DFT results

According to vdW-DF-cx, MoRe2N2 [R-3m] has a volume of 10.7 Å³ per atom.
According to r²SCAN, PaB4 [P4/mbm] has a volume of 10.1 Å³ per atom.
According to r²SCAN, CaIn2SnN4 [Pmn21] has a volume of 16.1 Å³ per atom.
According to r²SCAN, LaAgSe2 [P21/c] has a volume of 25.4 Å³ per atom.
At the r²SCAN level, Hg2Ga3 [I-43d] shows a volume of 22.4 Å³ per atom.
At the r2SCAN+rVV10 level, Cd3Zn5Br16 [P2/m] shows a volume of 26.4 Å³ per atom.
According to r2SCAN+U, BiCu2O2(AsO4) [Pnma] has a volume of 12.7 Å³ per atom.
According to r²SCAN, Be6SiO8 [Pmn21] has a volume of 7.6 Å³ per atom.
At the HSE06 level, SnP2 [P-421m] shows a volume of 23.1 Å³ per atom.
According to r2SCAN+U, PtWO4 [P-1] has a volume of 12.9 Å³ per atom.
According to r²SCAN, GaZrNbO6 [I-4] has a volume of 11.5 Å³ per atom.
According to HSE06+D3, SiSe2 [P-3m1] has a volume of 20.1 Å³ per atom. When SiSe2 (Ibam) is measured, the volume is 28.28 Å³/atom (diffraction).
According to r²SCAN, Dy3PbB [Pm-3m] has a volume of 25.3 Å³ per atom.
At the r²SCAN level, Cu4Zn3Ga [Im-3m] shows a volume of 12.6 Å³ per atom.
According to r2SCAN+rVV10, MgPo [P63mc] has a volume of 36.4 Å³ per atom.
At the LDA level, LaSn3 [Cmcm] shows a volume of 27.6 Å³ per atom. In the lab, LaSn3 (Pm-3m) shows a volume of 27.17 Å³/atom (diffraction).
According to r²SCAN, ReIrBe2 [Fm-3m] has a volume of 11.2 Å³ per atom.
At the r2SCAN+rVV10 level, Na3SbSeS3 [R3c] shows a volume of 23.6 Å³ per atom.
At the r2SCAN+rVV10 level, BeGaAsTe [P3m1] shows a volume of 22.5 Å³ per atom.
At the r²SCAN level, MgTi3N4 [R-3m] shows a volume of 9.6 Å³ per atom.
At the r2SCAN+rVV10 level, SiTeS [P21/c] shows a volume of 29.1 Å³ per atom.
According to r2SCAN+U, SrThV2O8 [P21/c] has a volume of 13.7 Å³ per atom.
According to r2SCAN+rVV10, TaSi2P4 [R3m] has a volume of 19.3 Å³ per atom.
At the vdW-DF-cx level, AsTeSe2 [P1] shows a volume of 28.3 Å³ per atom.
According to r²SCAN, CeTa3S6 [P6322] has a volume of 21.1 Å³ per atom.
According to r²SCAN, Al2SiO5 [C2/c] has a volume of 9.1 Å³ per atom. In experiments on Al2SiO5 (P-1), the volume is 9.13 Å³/atom (diffraction).
According to r²SCAN, WN2 [P-6m2] has a volume of 9.5 Å³ per atom. Measurements on WN2 (R-3m) find a volume of 13.18 Å³/atom (diffraction).
At the r2SCAN+U level, monoclinic YNiO3 shows a volume of 10.6 Å³ per atom.
According to r2SCAN+rVV10, HgP2 [Pna21] has a volume of 22.7 Å³ per atom.
At the r²SCAN level, TiTa4Al3 [I4/mcm] shows a volume of 16.8 Å³ per atom.
At the r2SCAN+rVV10 level, CdZnSb4 [P21/c] shows a volume of 32.7 Å³ per atom.
At the optB88-vdW level, 1T'-TaTe2 [C2/m] shows a volume of 27.2 Å³ per atom. Experimentally, TaTe2 (C2/m) has a volume of 26.32 Å³/atom (diffraction).